We ran r2SCAN meta-GGA on GeSi4C5 (I-4m2) and found that its transverse acoustic velocity vT in polycrystalline form is 7.117 km s⁻¹ and its θD^el is 1059 K. When CdLi2SiSe4 (I-4) (-0.8% axial strain in the [100] direction) is calculated with HSE06 hybrid DFT (remark: without LO-TO splitting), the highest optical phonon frequency at Γ is 420 cm⁻¹. When Al2Ga5As4Sb3 (R3m) is calculated with r2SCAN meta-GGA, the lattice parameter along the a axis is 4.158 Å, the c is 71.35 Å, the theoretical density is 4.977 g/cc, the mean distance to the closest neighbouring atom is 2.506 Å, the smallest first-neighbour distance of aluminum is 2.460 Å and the maximum first-shell bond length around aluminum is 2.672 Å. When monoclinic WNiO4 (+3% biaxial strain in (100), no Poisson relaxation) is calculated with BLYP+U (remark: not the ground state), the maximum local spin moment is 1.789 μB. Experimentally, WNiO4 (P2/c) has an ordered moment of 2.25 μB (for Ni, by neutron diffraction, on a single crystal). When Ta2Nb2Mo3Pt (Pmmm) is calculated with r²SCAN+D3(BJ)-ATM, the calculated VBM–CBM gap is 0.00 eV. When hexagonal close-packed Sr is calculated with BLYP (remark: doubtful: the pseudopotential, basis or grid may have caused an error), the structural energy difference ΔE relative to the fcc phase is -0.96 meV atom⁻¹. When CrB3 (R-3m) is calculated with RPA@r²SCAN, the ΔEf is -0.22 eV atom⁻¹. We ran DFT (PBEsol) on Fr2RbH3 (I4/mmm) (-3% biaxial strain in the (100) plane) and found that its low-frequency dielectric constant is 11.3. When CuLaP (P6_3/mmc) is calculated with HSE06 hybrid DFT, the calculated VBM–CBM gap is 0.00 eV. When Al4Ti (R-3m) is calculated with AM05, the average volume per atom is 16.3 A^3/atom. We ran r2SCAN meta-GGA on BaP2O6 (P-31m) and found that its calculated Eg^dir is 5.846 eV. We ran DFT-LDA on GaZn2AgBa (Imm2) (pressure: 1 GPa) and found that its density of states within about 0.2 eV of the Fermi energy is 0.492 states/eV per atom. When Ag2SiSe3 (P2_1/c) (-3.6% axial strain in the [010] direction) is calculated with DFT (PBEsol), the average volume per atom is 23.0 A^3/atom. When Sr2GaO3H (I4mm) is calculated with RPA@r²SCAN, the ΔEf is -2.27 eV atom⁻¹. We ran mBJ on InRbS2 (I-4m2) and found that its directional harmonic mean hole mass ⟨1/mh*⟩⁻¹ is 1.657 m0. We ran r²SCAN+rVV10 on GeC (R3m) (in the unit cell of SiC) and found that its calculated Eg^dir is 3.945 eV. When Mo5Ta4W3 (Imm2) is calculated with PET-OMAD-S (machine-learned potential), the transverse acoustic velocity vT in polycrystalline form is 2.310 km s⁻¹ and the θD^el is 306.2 K. When B3 BeS is calculated with PET-OMat-S (machine-learned potential), the average volume per atom is 14.5 A^3/atom. When GePb8C (R3m) is calculated with r²SCAN+rVV10, the density of states within about 0.2 eV of the Fermi energy is 0.320 states/eV per atom. When Al4SrBaS4Se4 (C222) (pressure: 4 GPa) is calculated with HSE06 hybrid DFT (remark: without LO-TO splitting), the highest optical phonon frequency at Γ is 508 cm⁻¹. We ran rev-vdW-DF2 on Ga5N3As2 (R3m) (remark: doubtful: it includes the strain energy of another functional's geometry) and found that its ΔEf is -0.15 eV atom⁻¹. When In2BiCsBr6 (R3) is calculated with HISS, the electron effective mass is 1.10 m0. We ran TASK on GaAg2BO4 (I-4) and found that its electron effective mass is 0.35 m0. When AlIn2AsSb2 (P3m1) (under biaxial strain of -1% in the (0001) plane) is calculated with PET-OMat-S (machine-learned potential), the average volume per atom is 31.6 A^3/atom.